Calculated properties

Formula & Space group & Functional & Remark & Result & experiment \\
\hline
LaAsSe & Pnma & PBE & - & density 6.26 g/cm³; energy above competing phases 7 meV/atom; cohesive energy 4.83 eV/atom; states at Fermi level 0.01 per eV per atom & - \\
FeMoO4Br & Imm2 & r2SCAN+U & - & density 3.75 g/cm³; energy above competing phases 10 meV/atom & - \\
Ca2AsI & R-3m & r2SCAN+rVV10 & - & formation energy -1.65 eV/atom & - \\
IrTeCl & C2/m & r2SCAN+D4 & - & formation energy -0.46 eV/atom & - \\
Ca5SiSb2 & Pnma & r2SCAN+rVV10 & - & volume 29.9 Å³/atom & - \\
KTcF6 & R-3m & r2SCAN & - & density 3.46 g/cm³ & - \\
KRuO3 & R-3c & r2SCAN+rVV10 & - & density 4.36 g/cm³; energy above competing phases 19 meV/atom; cohesive energy 4.66 eV/atom & - \\
Pb2CdF6 & P-62m & HSE06 & - & computed least direct gap 4.27 eV; density 8.28 g/cm³ & - \\
Mn2Co3Sb2 & R3m & PBE & - & formation energy -0.08 eV/atom & - \\
Ca2CrReO6 & R-3 & r2SCAN+rVV10 & - & volume 11.1 Å³/atom & - \\
Ni5O6 & C2/m & spin-polarised G0W0 from HSE06 (with PBE+U's spin-orbit coupling added) & - & splitting of the conduction edge between the spins by G0W0 from HSE06 with spin-orbit coupling 0.20 eV; band gap by G0W0 from HSE06 with spin-orbit coupling 1.82 eV; margin from the conduction edge up to the lowest empty d level by G0W0 from HSE06 with spin-orbit coupling 0.00 eV & - \\
CsRu2O5F & I41md & r2SCAN & - & volume 14.8 Å³/atom & - \\
GdNbN2 & P63/mmc & PBE & - & formation energy -1.36 eV/atom & - \\
InNbF6 & R-3 & r2SCAN & - & density 4.13 g/cm³; energy above competing phases -51 meV/atom; cohesive energy 4.79 eV/atom & - \\
BaSiS3 & P212121 & r2SCAN+rVV10 & - & volume 25.5 Å³/atom & - \\
LiSb(BF4)F3 & Pmn21 & PBE & - & magnetic moment 0.00 μB/atom & - \\
Heusler Pd2MnSn & - & PBE & - & magnetic moment 1.05 μB/atom & saturation moment per atom 1.05 μB \\
NiCr2S4 & C2/m & r2SCAN+rVV10 & - & volume 16.1 Å³/atom & - \\
SrZnAs2 & Imm2 & r2SCAN & - & magnetic moment 0.00 μB/atom & - \\
LuAlO3 & I41/a & HSE06 & - & computed band gap 6.34 eV & - \\
Cs2NaCoI6 & Fm-3m & r2SCAN & - & density 4.68 g/cm³; energy above competing phases 112 meV/atom; cohesive energy 2.50 eV/atom & - \\
HgAuSF & C2/c & HSE06 & - & computed band gap 1.68 eV & - \\
FeCrRh2O6 & R3 & r2SCAN+U & - & density 6.60 g/cm³; energy above competing phases 44 meV/atom & - \\
NaBiTi2O6 & R3 & HSE06 & - & computed least direct gap 4.08 eV & Bi0.5Na0.5TiO3 (rhombohedral perovskite, R3c): band gap 3.3 eV \\
YbMnB4 & P4/mmm & r2SCAN & - & shear modulus 114.7 GPa; Young's modulus 279 GPa & - \\
VFe5Ga2 & I41/amd & PBE & - & magnetic moment 0.42 μB/atom & - \\
La6OsI10 & P-1 & HSE06 & - & computed least direct gap 0.65 eV & - \\
Ca4Mn3O7 & R-3m & r2SCAN+U & - & magnetic moment 0.00 μB/atom & - \\
La2Sm3CuBi3 & P63/mcm & r2SCAN & 4f levels left out & computed band gap 0.00 eV & - \\
Cu2SnS3 & Imm2 & HSE06 & - & computed band gap 0.51 eV & - \\
LiTaF6 & R-3 & r2SCAN0 & - & formation energy -3.58 eV/atom & - \\
NbTcSi & P-62m & r2SCAN & - & density 8.22 g/cm³; energy above competing phases -102 meV/atom; cohesive energy 6.47 eV/atom; states at Fermi level 0.79 per eV per atom & - \\